First-principles data

MACE-MPA-0 (machine-learned potential) run on Y3Ir2CuAl3 in P-62m finished: bulk modulus B = 97 GPa
DFT-HSE06 run on β-hafnium molybdate in C2/c, [100] axis strained uniaxially by -3% finished: cell parameter a = 10.99 Å, length of lattice vector b = 8.236 Å, c = 7.453 Å, mass per unit volume = 5.767 g/cc, mean nearest-neighbor separation = 1.815 Å, d_min(Mo–first shell) = 1.658 Å [observed: HfMo2O8 (C2/c): a = 11.414, b = 7.91, c = 7.439 Å (powder X-ray diffraction, on the paper's own axes)]
HSE06+D3(BJ) run on 1T-NbSe2 in P-3m1, +1.8% shear strain between [11-20] and [0001] (remark: without LO-TO splitting) finished: ω_max(Γ) = 335 cm⁻¹
DFT-r2SCAN run on Ca2Au2Ag2Si3Ge in C2 finished: mass per unit volume = 7.314 g/cc, mean nearest-neighbor separation = 2.595 Å, cell parameter a = 6.069 Å, length of lattice vector b = 10.40 Å, c = 6.089 Å, ∠(a, c) of the conventional cell = 90.18 degrees
TASK run on wurtzite cadmium telluride finished: calculated energy band gap = 1.96 eV [observed: CdTe (P63mc): band gap 1.47 eV (film, UV-Vis absorption)]
PET-OMat-S (machine-learned potential) run on ordered Ga0.25Al0.75P0.75Sb0.25 in Cm, 1 GPa (remark: without LO-TO splitting) finished: ω_max(Γ) = 417 cm⁻¹
PET-OMAD-S (machine-learned potential) run on ordered MgSn0.75Ge0.25N2 in P1 finished: atomic volume = 13.4 Å³ per atom
DFT (LDA) run on KGaSi in P63/mmc (remark: doubtful: the gap is so narrow that the bands may be crossed or inverted) finished: calculated lowest direct bandgap = 0.622 eV
HSEsol run on TiCu2Sn in P4/mmm finished: calculated energy band gap = 0.00 eV
PBEsol+DMFT run on Mn2As in P4/nmm finished: largest persistent d-electron local moment in the paramagnet = 3.651 μB, maximum equal-time d-shell moment = 3.780 μB
DFT-PBEsol run on Hf2GaGe3 in R-3m finished: electronic DOS in a window of about ±0.2 eV centered on the Fermi energy = 0.620 states/eV per atom, Drude ħω_p (rms average over x, y and z) = 4.865 eV, ħω_p,ab = 5.177 eV, intraband plasma frequency ωp (E ∥ c) = 4.172 eV, ρ × λ (directional average) = 11.49 10⁻¹⁶ Ω m², in-plane ρ0 × λ (⊥ c) = 10.33 10⁻¹⁶ Ω m²
r²SCAN+SOC run on Cs3Ag2Cl2Br3 in I4/mmm, [110] axis strained uniaxially by +1% finished: energy relative to the unstrained structure = 0.377 meV atom⁻¹, longitudinal stress in uniaxial tension (+) or compression (−) = 0.318 GPa
r²SCAN+D3(BJ) run on Ga2Te4S in C2/m finished: mean nearest-neighbour (NN) separation for tellurium = 2.606 Å, mean nearest-neighbour (NN) separation for sulfur = 2.762 Å
PET-OMAD-S (machine-learned potential) run on VW in Pm-3m finished: structural energy difference relative to the Cmmm form = -13.92 meV atom⁻¹
PET-MAD-S 1.6 (machine-learned potential) run on GaSi5 in P-3m1 (remark: doubtful: it relaxed to a cell whose proportions differ from the given one's by over 8%) finished: enthalpy of formation = 0.65 eV atom⁻¹
DFT-r2SCAN run on InGa5Bi6 in P3m1, 4 GPa (remark: without LO-TO splitting) finished: ω_max(Γ) = 203 cm⁻¹
DFT-r2SCAN run on Ni3NCl2I in Pm (remark: doubtful) finished: mean first-shell distance at the Ni site = 1.812 Å
rVV10 run on InSeF in C2/m finished: lowest optical phonon frequency at Γ (imaginary shown as negative) = 62.14 cm⁻¹
TM run on W5Cu in P4/mmm, at the lattice parameters of Nb5Cu finished: calculated energy band gap = 0.00 eV
DFT-r2SCAN run on ZrTiPtSe6 in P3m1 (remark: doubtful: it includes the strain energy of another functional's geometry) finished: enthalpy of formation = -1.10 eV atom⁻¹
DFT-r2SCAN run on Y2VAsO8 in I-4m2 finished: ε(0) = 10.2
HISS run on rhombohedral bismuth telluride in R-3m, [1-100] axis strained uniaxially by -2.4% finished: calculated lowest direct bandgap = 0.994 eV [observed: unstrained Bi2Te3 (R-3m): smallest direct gap 0.18 eV]
TPSS run on TiNbCr4 in F-43m (remark: doubtful: it includes the strain energy of another functional's geometry) finished: enthalpy of formation = -0.07 eV atom⁻¹
DFT-PBEsol run on ordered CuGaS0.5Se1.5 in C2 finished: cell parameter a = 12.20 Å, length of lattice vector b = 5.502 Å, c = 5.488 Å, mass per unit volume = 5.392 g/cc, mean nearest-neighbor separation = 2.317 Å, ∠(a, c) of the conventional cell = 116.4 degrees